When GaAs (F-43m) is measured, the highest zone-centre phonon is 269 cm⁻¹ (far-infrared ellipsometry). With PET-OMat-S (machine-learned potential), we obtain for SC16 GaAs (remark: without LO-TO splitting) a highest-frequency Γ mode without LO–TO splitting of 235 1/cm.
Calculations on Zn2InAlO5 (P63/mmc) with SevenNet-l3i5 (machine-learned potential) (remark: without LO-TO splitting) yield a highest-frequency Γ mode without LO–TO splitting of 647 1/cm.
Calculations on ordered SnS0.5Se1.5 (C2) with PET-OMat-S (machine-learned potential) (remark: doubtful: it relaxed to a cell whose proportions differ from the given one's by over 8%; without LO-TO splitting) yield a highest-frequency Γ mode without LO–TO splitting of 319 1/cm.
Calculations on Cd2SeTe (R3m) (-1% biaxial strain in the (0001) plane) with revPBE+D3(BJ) (remark: without LO-TO splitting) yield a highest-frequency Γ mode without LO–TO splitting of 185 1/cm.
Calculations on CuAsF4 (Cmmm) with PET-MAD-S 1.6 (machine-learned potential) (remark: without LO-TO splitting) yield a highest-frequency Γ mode without LO–TO splitting of 401 1/cm.
With PET-OMat-S (machine-learned potential), we obtain for Si7Ge3Sn4 (Imm2) (remark: without LO-TO splitting) a highest-frequency Γ mode without LO–TO splitting of 430 1/cm.
Calculations on ZnBa2N2 (I4/mmm) (-3% biaxial strain in (100), no Poisson relaxation) with MACE-MPA-0 (machine-learned potential) (remark: without LO-TO splitting) yield a highest-frequency Γ mode without LO–TO splitting of 694 1/cm.
Calculations on MoHfN2 (P-6m2) (+1% biaxial strain parallel to (0001)) with GGA-PBEsol (remark: without LO-TO splitting) yield a highest-frequency Γ mode without LO–TO splitting of 545 1/cm.
Calculations on HgZnSe2 (R3m) (-1% biaxial strain in the (0001) plane) with PET-OMat-S (machine-learned potential) (remark: without LO-TO splitting) yield a highest-frequency Γ mode without LO–TO splitting of 195 1/cm.
With GGA-PBE, we obtain for Li2TaNbS6 (R3) (+2% biaxial strain in the (0001) plane) (remark: without LO-TO splitting) a highest-frequency Γ mode without LO–TO splitting of 437 1/cm.
With r²SCAN, we obtain for B2 HgLa (remark: without LO-TO splitting) a highest-frequency Γ mode without LO–TO splitting of 75 1/cm.
Calculations on Ru2NbTi (P4/mmm) (ε_[110] = -2.25%, uniaxial) with GGA-PBE (remark: without LO-TO splitting) yield a highest-frequency Γ mode without LO–TO splitting of 290 1/cm.
Calculations on Al2AgCo2 (I4/mmm) with SevenNet-l3i5 (machine-learned potential) (remark: doubtful: it relaxed to a cell whose proportions differ from the given one's by over 8%; without LO-TO splitting) yield a highest-frequency Γ mode without LO–TO splitting of 358 1/cm.
Calculations on RbCs5I6 (P-3m1) with SevenNet-0 (machine-learned potential) (remark: without LO-TO splitting) yield a highest-frequency Γ mode without LO–TO splitting of 68 1/cm.
Measurements on Si0.5Ge0.5 (diamond-type random alloy, Fd-3m) find a highest zone-centre phonon of 490 cm⁻¹ (film, 300 K, Raman scattering). Calculations on zinc blende Si0.5Ge0.5 with GGA-PBEsol (remark: without LO-TO splitting) yield a highest-frequency Γ mode without LO–TO splitting of 409 1/cm.
With EAM (force field), we obtain for Al5Ni (C2/m) (remark: without LO-TO splitting) a highest-frequency Γ mode without LO–TO splitting of 389 1/cm.